crystal & symmetry & case & theory & remark & result & experimental value \\
\hline
Cd₆SeTe₅ & Cmmm & - & DFT (LDA) & - & density of states within about 0.4 eV of the Fermi energy 0.468 states/eV per atom & - \\
Pt₇PdGeSi₇ & Pm & - & DFT-PBEsol & - & density of states within about 0.4 eV of the Fermi energy 0.250 states/eV per atom & - \\
HfTiO₂ & P321 & - & DFT-PBEsol & - & density of states within about 0.4 eV of the Fermi energy 0.143 states/eV per atom & - \\
MnPtSb & P-43m & - & WC & doubtful & density of states within about 0.4 eV of the Fermi energy 0.591 states/eV per atom & - \\
MnFe₂CoNi₈ & Pmm2 & uniaxial [010] strain of +2.4% & DFT-r2SCAN & - & density of states within about 0.4 eV of the Fermi energy 0.557 states/eV per atom; electron spin polarization in an energy window around EF -42.07 %; largest atomic spin magnetic moment 3.628 Bohr magnetons & - \\
Fe₂AlO₄ spinel & - & ε_biax = -0.75% in the (111) plane & DFT-PBEsol & - & density of states within about 0.4 eV of the Fermi energy 0.462 states/eV per atom; electron spin polarization in an energy window around EF -62.07 %; largest atomic spin magnetic moment 3.838 Bohr magnetons; energy difference ΔE with respect to the unstrained lattice 1.212 meV per atom; average in-plane stress (tensile positive) -2.365 GPa & - \\
V₂GaO₄ & Fd-3m & - & DFT (LDA) & - & density of states within about 0.4 eV of the Fermi energy 0.659 states/eV per atom & - \\
spinel CuV₂S₄ & - & under biaxial strain of -3% in the (110) plane, other dimensions fixed & DFT-PBEsol & doubtful: the average over energy may be far from the value at the Fermi level itself, and can even change the other way & density of states within about 0.4 eV of the Fermi energy 0.686 states/eV per atom & - \\
TiVO₄ & P-42₁m & uniaxial [110] strain of +1.5% & DFT-PBEsol & - & density of states within about 0.4 eV of the Fermi energy 0.389 states/eV per atom; electron spin polarization in an energy window around EF 80.84 %; largest atomic spin magnetic moment 0.783 Bohr magnetons; energy difference ΔE with respect to the unstrained lattice 2.499 meV per atom; tension-positive uniaxial stress 5.410 GPa & - \\
Hf2VN3 & Immm & no spin & DFT-r2SCAN & - & density of states within about 0.4 eV of the Fermi energy 0.504 states/eV per atom & - \\
Cs₄V₂S₅ & Cm & - & DFT (LDA) & doubtful & density of states within about 0.4 eV of the Fermi energy 0.384 states/eV per atom; electron spin polarization in an energy window around EF 85.30 % & - \\
HfTi4S3Se7 & P3m1 & -1.2% biaxial strain in the (0001) plane & PBE+D3(BJ) & - & density of states within about 0.4 eV of the Fermi energy 0.284 states/eV per atom; energy difference ΔE with respect to the unstrained lattice 3.153 meV per atom; average in-plane stress (tensile positive) -1.755 GPa & - \\
tin ditelluride (SnTe₂) & Fd-3m & - & DFT-PBE & - & density of states within about 0.4 eV of the Fermi energy 0.644 states/eV per atom & - \\
HfNbAlC & P-3m1 & - & DFT-PBE & - & density of states within about 0.4 eV of the Fermi energy 0.347 states/eV per atom & - \\
MoRuPt₄Si₆ & Pm & - & AM05 & - & density of states within about 0.4 eV of the Fermi energy 0.290 states/eV per atom & - \\
La-123 (La-123) & - & ε_biax = +3% in the (001) plane & DFT-PBE & doubtful & density of states within about 0.4 eV of the Fermi energy 0.426 states/eV per atom & - \\
Hf₂Zr₅N₇ & C2/m & ε_biax = +2.4% in the (010) plane & DFT-PBE & - & density of states within about 0.4 eV of the Fermi energy 0.319 states/eV per atom; energy difference ΔE with respect to the unstrained lattice 20.00 meV per atom; average in-plane stress (tensile positive) 10.64 GPa & - \\
AgCu2Sb & P3m1 & +0.75% uniaxial strain along [11-20] & DFT (LDA) & - & density of states within about 0.4 eV of the Fermi energy 0.359 states/eV per atom & - \\
W₃Ti₄MoSi₈ & Pm & ε_biax = -0.8% in the (010) plane & DFT-PBEsol & - & density of states within about 0.4 eV of the Fermi energy 0.612 states/eV per atom; energy difference ΔE with respect to the unstrained lattice 1.858 meV per atom; average in-plane stress (tensile positive) -2.816 GPa & - \\
tungsten ditelluride (WTe₂) & Pmn2₁ & - & vdW-DF-C09 & - & density of states within about 0.4 eV of the Fermi energy 0.272 states/eV per atom & - \\
Sb4P3I3 & Pm & at 1 GPa & DFT-PBEsol & doubtful & density of states within about 0.4 eV of the Fermi energy 0.255 states/eV per atom & - \\
Zr5CuSn3 & P63/mcm & -1% uniaxial strain along [11-20] & DFT-PBEsol & - & density of states within about 0.4 eV of the Fermi energy 0.750 states/eV per atom; energy difference ΔE with respect to the unstrained lattice 1.443 meV per atom; tension-positive uniaxial stress -2.031 GPa & - \\
Ga4Al4N7As & Pm & -1.6% uniaxial strain along [100] & DFT-PBE & - & density of states within about 0.4 eV of the Fermi energy 0.051 states/eV per atom; energy difference ΔE with respect to the unstrained lattice 2.344 meV per atom; tension-positive uniaxial stress -3.564 GPa & - \\
WMo₂N₃ & P-6m2 & under biaxial strain of +2% in the (11-20) plane, other dimensions fixed & DFT-PBEsol & - & density of states within about 0.4 eV of the Fermi energy 0.489 states/eV per atom; energy difference ΔE with respect to the unstrained lattice 22.33 meV per atom; average in-plane stress (tensile positive) 17.55 GPa & - \\
Sn₄S₅SeTe₂ & Cm & ε_biax = +3% in the (010) plane & DFT-PBEsol & doubtful: the average over energy may be far from the value at the Fermi level itself, and can even change the other way & density of states within about 0.4 eV of the Fermi energy 0.176 states/eV per atom & - \\
V₃TaNb₂C₆ & P-6 & - & DFT (LDA) & - & density of states within about 0.4 eV of the Fermi energy 0.518 states/eV per atom & - \\
Th₂InH₄ & I4/mcm & lattice parameters set to Th₂AlH₄ values & DFT-r2SCAN & - & density of states within about 0.4 eV of the Fermi energy 0.234 states/eV per atom; modulus of rigidity (Hill average) 73.09 GPa; VRH Young's modulus 181.8 GPa; elastic modulus C11 209.6 GPa; elastic modulus C12 73.25 GPa; elastic modulus C13 64.19 GPa & - \\
Co2Ni3Si10 & I4/mmm & -2.25% biaxial strain in the (001) plane & DFT-r2SCAN & - & density of states within about 0.4 eV of the Fermi energy 0.146 states/eV per atom & - \\
C14 YOs₂ & P6₃/mmc & - & DFT-r2SCAN & - & density of states within about 0.4 eV of the Fermi energy 0.866 states/eV per atom & - \\
Sr₃CoIrO₆ & R-3c & ε_biax = +1.5% in the (0001) plane & DFT-PBEsol & - & density of states within about 0.4 eV of the Fermi energy 0.468 states/eV per atom; electron spin polarization in an energy window around EF -56.34 %; largest atomic spin magnetic moment 2.608 Bohr magnetons; energy difference ΔE with respect to the unstrained lattice 4.224 meV per atom; average in-plane stress (tensile positive) 3.565 GPa & unstrained Sr3CoIrO6 (R-3c): ordered moment = 3.6 μB (for Co, 4 K, neutron powder diffraction) \\
Ti₂GeSi₃ & C222 & uniaxial [001] strain of -0.75% & DFT-r2SCAN & doubtful: the average over energy may be far from the value at the Fermi level itself, and can even change the other way & density of states within about 0.4 eV of the Fermi energy 0.327 states/eV per atom & - \\
TiNbW2Co8 & P3m1 & - & DFT-PBEsol & - & density of states within about 0.4 eV of the Fermi energy 1.473 states/eV per atom; electron spin polarization in an energy window around EF -2.83 %; largest atomic spin magnetic moment 0.397 Bohr magnetons & - \\